r²SCAN run on SrHfTe6, sheet finished: density of states within about 0.2 eV of the Fermi energy = 0.334 states/eV per atom
DFT-LDA run on Al1 B1 N2 (P-4m2) finished: K0 = 280 GPa
GGA-PBEsol run on F6 Hg2 Mg2 O1 (Pmmn) finished: direction-averaged hole mass mh (harmonic mean) = 3.334 m_0
GGA-PBEsol run on As1 Na3 Se4 (I-43m) finished: CBM effective mass = 0.44 m_0
GGA-PBE run on ordered NaBr0.25Cl0.75 (Pm-3m), +1.5% biaxial strain parallel to (001) finished: average volume per atom = 25 Å³ per atom
r²SCAN run on β-GeTe (remark: doubtful: it includes the strain energy of another functional's geometry) finished: ΔHf = 0.0 eV/atom; vs measured: GeTe (R3m): formation enthalpy -7.8 kcal/mol (298 K)
GGA-PBEsol run on ordered W0.75Mo0.25HfSi2 (Pm) finished: average distance from the Hf site to its 7 nearest neighbors = 2.693 Å
HSE06@PBE run on ordered Sn0.5Ge0.5O2 (Cmmm), +1.5% biaxial strain parallel to (001) finished: calculated smallest direct gap = 2.594 eV
PET-OMat-S (machine-learned potential) run on NbRu2IrO8 (Cmm2) finished: average volume per atom = 11 Å³ per atom
PW91 run on monoclinic NaOH, +2.25% biaxial strain parallel to (010) (remark: doubtful) finished: direction-averaged hole mass mh (harmonic mean) = 1.383 m_0
GGA-PBEsol run on ordered Ge0.25Si0.75 (P2/m) finished: direction-averaged hole mass mh (harmonic mean) = 0.190 m_0
GGA-PBE run on N3 Nb1 Ti2 (I4/mmm) finished: average volume per atom = 10 Å³ per atom
GGA-PBEsol run on ordered In0.5Sc0.5N (Cm) (remark: without LO-TO splitting) finished: highest Γ-point phonon frequency = 627 cm-1
WC run on Bi1 Nb2 P1 S4 (P-3m1) (remark: doubtful: it includes the strain energy of another functional's geometry) finished: ΔHf = -0.8 eV/atom
GGA-PBE run on O2 Zr1 (Pbca) finished: calculated smallest direct gap = 3.770 eV; vs measured: O2 Zr1 (monoclinic, P21/c): smallest direct gap 5.3 eV (electron energy loss spectroscopy)
r²SCAN run on Ge2 Hf1 O8 Si1 (Pmmm), at 7.5 GPa finished: a-axis lattice constant = 2.894 Å, cell parameter along the b axis = 6.306 Å, c = 6.293 Å, ρ = 6.939 g/cm3, average nearest-neighbour interatomic distance = 1.852 Å, average distance from the Ge site to its 6 nearest neighbors = 1.894 Å